Simulation summary

| Formula | Space group | Method | Bulk modulus [GPa] | measured |
|---|---|---|---|---|
| GaYN2 | P-4m2 | PET-OMAD-S (machine-learned potential) | 136 | - |
| wurtzite ZnS | P63mc | WC | 93 | bulk modulus 76 GPa (single crystal) |